Simulation summary

grattarolaite (Fe3O3(PO4)) [R3m]
functional: r2SCAN
max. atomic moment: 3.71 μ_B
Js: 0.00 T
lowest energy among non-FM spin configurations, referenced to FM: -247 meV per magnetic atom
expt.: ordered moment = 4.14 μB (for Fe, at 4.5 K, by neutron diffraction, on a powder)

Ba8RuNb7O28 [P1]
functional: r2SCAN
remark: the magnetic order is undecided
max. atomic moment: 0.45 μ_B
Js: 0.01 T
lowest energy among non-FM spin configurations, referenced to FM: 0.0 meV per magnetic atom